CrMn₃Te₄ in P-3m1, (10-10) surface plane, 10.7 Å thin film
functional: DFT (PBE)
remark: not the ground state; doubtful: it includes the strain energy of another functional's geometry
surface energy: 0.35 J/m2

MnCoB4 in Pmm2
functional: DFT (PBEsol)
lattice constant a: 2.811 Å
lattice constant b: 4.344 Å
lattice constant c: 3.749 Å
density: 5.698 g/cm³
mean distance to the nearest neighbour: 1.878 Å
shortest distance between two atoms: 1.786 Å

AsB₂Sb in P3m1, (11-20) surface plane, 5.3 Å thin film
functional: DFT (PBEsol)
work function: 5.32 eV

zinc-blende CdSe in F-43m
functional: bond-order (force field)
volume: 27.6 Å³/atom
expt.: CdSe (P63mc): volume 28.05 Å³/atom (diffraction)

Li2HfO3 in C2/m, (100) surface, 14.0 Å film
functional: rVV10
remark: doubtful: it includes the strain energy of another functional's geometry
surface energy: 0.81 J/m2

AlCuTi₂ in Pmmm
functional: SevenNet-l3i5 (machine-learned potential)
formation energy: -0.26 eV/atom

Ti2PtPdSi2 in Pmn21, (100) surface, 7.6 Å film
functional: DFT (PBE)
work function: 4.49 eV

Hf₂O₈TiZr in Pm, neutral O monovacancy (V(O)) (next to 2 Hf and 1 Zr), 24 atoms per supercell
functional: DFT (PBE)
mean outward shift of the defect site's first shell of neighbours: -0.004 Å
largest shift of a host atom: 0.092 Å

BaN₈Si₆ in Imm2, C substitutional on N (C(N)) (site 1 of 3), dopant: C, 6.25%
functional: HSE06@PBE
calculated widest gap near the Fermi level: 2.619 eV
calculated gap between filled and empty levels: 1.522 eV
net spin moment of the cell: 1 μB
largest spin moment on one atom: 0.179 μB

ilmenite CoO₃Ti
functional: PW91
calculated widest gap near the Fermi level: 0.379 eV
calculated gap between filled and empty levels: 0.000 eV
expt.: band gap 2.25 eV

CuLiS in P6₃/mmc, (11-20) surface plane, 7.8 Å thin film
functional: r2SCAN+D3(BJ)
surface energy: 0.77 J/m2

zinc-blende SiGe in F-43m
functional: RPBE
volume: 22.6 Å³/atom

Cd₃Hg₂SeTe₄ in I-4m2
functional: DFT (PBE)
volume: 35.2 Å³/atom

Ge₆NbTa₂ in C222
functional: DFT (PBEsol)
bulk modulus: 166 GPa

O₈Ti₃V in Cmmm
functional: DFT (PBEsol)
remark: doubtful: the average over energy may be far from the value at the Fermi level itself, and can even change the other way
spin polarisation near the Fermi level: 83.51 %

Ge₃N₈Si₃ in R-3m, neutral Ge-on-Si antisite defect (Ge(Si)) (4-fold site), 28 atoms per supercell, pure elements as reference
functional: DFT (PBEsol)
formation energy: 2.00 eV